Computed values

[RPBE] ytterbium hexaboride (space group Pm3̄m): volume per atom = 10.3 Å^3/atom
[MACE-MPA-0 (a learned potential that was trained on PBE), at its own relaxed structure and not DFT's] rutile titania (space group P4₂/mnm): volume per atom = 10.7 Å^3/atom [expt.: volume = 10.41 Å³/atom (diffraction)]
[PBE+D3] B2 ZrRu (space group Pm3̄m): volume per atom = 16.9 Å^3/atom [expt.: volume = 17.16 Å³/atom (diffraction)]
[vdW-DF-cx] orthorhombic antimony(III) sulfide: volume per atom = 23.7 Å^3/atom [expt.: volume = 24.25 Å³/atom (173 K, diffraction)]
[PBE] Ga₄SnSe₇ (space group Pc): volume per atom = 28.2 Å^3/atom [expt.: volume = 26.25 Å³/atom (293 K, diffraction)]
[vdW-DF2] Cs2AgSbCl6 double perovskite (space group Fm-3m): volume per atom = 33.3 Å^3/atom [expt.: volume = 30.32 Å³/atom (213 K, diffraction)]
[SCAN] bismuth telluride iodide (space group P3m1): volume per atom = 39.5 Å^3/atom
[HSE06+D3] γ-indium monoselenide (space group R3m): volume per atom = 28.1 Å^3/atom
[PBE+D3] Hg₃Se₂Br₂ (space group C2/m): volume per atom = 29.1 Å^3/atom [expt.: volume = 28.79 Å³/atom (diffraction)]
[LDA] B2 TiRu (space group Pm-3m): volume per atom = 13.8 Å^3/atom [expt.: volume = 14.47 Å³/atom (diffraction)]
[HSE06] MoSi2-type Hf₂Cu: volume per atom = 19.0 Å^3/atom [expt.: volume = 18.64 Å³/atom (diffraction)]
[r2SCAN+rVV10] NH6AsO4 (space group I-42d): volume per atom = 9.1 Å^3/atom [expt.: volume = 9.53 Å³/atom (diffraction)]
[r2SCANh] pyrite-type platinum diarsenide: volume per atom = 17.9 Å^3/atom [expt.: volume = 17.70 Å³/atom (diffraction)]
[PBE0] inverse perovskite lithium barium fluoride: volume per atom = 12.7 Å^3/atom
[PBEsol] CoSb3 (space group Im-3): volume per atom = 22.7 Å^3/atom [expt.: volume = 23.05 Å³/atom (diffraction)]
[r2SCAN+rVV10] PrLuSe3 (space group Cmcm): volume per atom = 26.0 Å^3/atom [expt.: volume = 25.67 Å³/atom (193 K, diffraction)]
[r2SCANh] tetragonal dimanganese boride: volume per atom = 9.5 Å^3/atom [expt.: volume = 9.29 Å³/atom (diffraction)]
[revTPSS] defect chalcopyrite zinc thiogallate: volume per atom = 21.0 Å^3/atom
[revPBE] CsYHgSe₃ (space group Cmcm): volume per atom = 34.5 Å^3/atom [expt.: volume = 30.65 Å³/atom (153 K, diffraction)]
[r2SCAN0] L12 YPt3 (space group Pm-3m): volume per atom = 16.9 Å^3/atom [expt.: volume = 16.93 Å³/atom (diffraction)]
[rev-vdW-DF2] samarium orthoaluminate perovskite: volume per atom = 10.6 Å^3/atom [expt.: volume = 10.46 Å³/atom (diffraction)]
[rVV10] Cr3B4 (space group Immm): volume per atom = 8.0 Å^3/atom [expt.: volume = 8.20 Å³/atom (diffraction)]
[revPBE] potassium fluoride (space group Fm3̄m): volume per atom = 21.4 Å^3/atom [expt.: volume = 19.11 Å³/atom (diffraction)]
[r²SCAN] Na₂Mg(CO₃)₂ (space group R3̄): volume per atom = 10.3 Å^3/atom [expt.: volume = 10.52 Å³/atom (diffraction)]